First-principles data

GaNb(PO$_{4}$)$_{2}$(SO$_{4}$) (No. 9)
functional: r2SCAN meta-GGA
average volume per atom: 13.6 Å³/atom

Zn$_{2}$Co$_{3}$O$_{8}$ (No. 186)
functional: r2SCAN meta-GGA
average volume per atom: 9.8 Å³/atom

Ta$_{2}$BeB (No. 11)
functional: r2SCAN meta-GGA
average volume per atom: 12.0 Å³/atom

alpha-copper metavanadate
functional: r²SCAN+rVV10
average volume per atom: 10.7 Å³/atom

ZrRhGe (No. 62)
functional: r2SCAN meta-GGA
average volume per atom: 16.7 Å³/atom

C$_{4}$H$_{6}$O$_{5}$N$_{6}$ (No. 4)
functional: r²SCAN+rVV10
average volume per atom: 9.4 Å³/atom
expt.: volume = 10.02 Å³/atom (173 K, diffraction)

beryllium telluride (No. 129)
functional: r²SCAN+rVV10
average volume per atom: 23.8 Å³/atom

Li4TaNb3O12 (R3)
functional: r²SCAN+rVV10
average volume per atom: 10.4 Å³/atom

Sr$_{3}$Ta$_{4}$O$_{12}$ (No. 204)
functional: r2SCAN meta-GGA
average volume per atom: 13.4 Å³/atom

pyrite-type magnesium peroxide
functional: r2SCAN meta-GGA
average volume per atom: 9.4 Å³/atom

Sr$_{4}$Co$_{3}$O$_{10}$ (No. 14)
functional: r2SCAN meta-GGA
average volume per atom: 12.2 Å³/atom

NaPd$_{3}$B (No. 221)
functional: r2SCAN meta-GGA
average volume per atom: 14.6 Å³/atom

anti-Ruddlesden-Popper Ca4Sb2O (I4/mmm)
functional: r2SCAN meta-GGA
average volume per atom: 25.5 Å³/atom
expt.: volume = 25.53 Å³/atom (diffraction)

Tb32MgPo31 (Pm-3m)
functional: r²SCAN+rVV10
average volume per atom: 31.3 Å³/atom

Sc$_{3}$Mg$_{2}$ (No. 63)
functional: r²SCAN+rVV10
average volume per atom: 23.5 Å³/atom

GeSi$_{2}$S$_{6}$ (No. 15)
functional: r²SCAN+rVV10
average volume per atom: 22.2 Å³/atom

lithium arsenide (No. 194)
functional: r2SCAN meta-GGA
average volume per atom: 15.9 Å³/atom
expt.: volume = 16.27 Å³/atom (diffraction)

RuVTe$_{3}$ (No. 11)
functional: r²SCAN+rVV10
average volume per atom: 25.4 Å³/atom

CuGeAsTe (No. 31)
functional: r2SCAN meta-GGA
average volume per atom: 24.4 Å³/atom

Zr$_{4}$BN$_{3}$ (No. 139)
functional: r²SCAN+rVV10
average volume per atom: 12.6 Å³/atom

Sc$_{2}$N (No. 166)
functional: DFT (PBEsol)
average volume per atom: 15.6 Å³/atom

Ca$_{17}$PbGa$_{18}$Se$_{18}$S$_{27}$ (No. 156)
functional: vdW-DF-cx
average volume per atom: 24.0 Å³/atom

Ni$_{32}$B (No. 215), non-spin-polarized
functional: r2SCAN meta-GGA
average volume per atom: 10.4 Å³/atom

Ba$_{16}$WTe$_{7}$O$_{40}$ (No. 2)
functional: r²SCANh
average volume per atom: 15.8 Å³/atom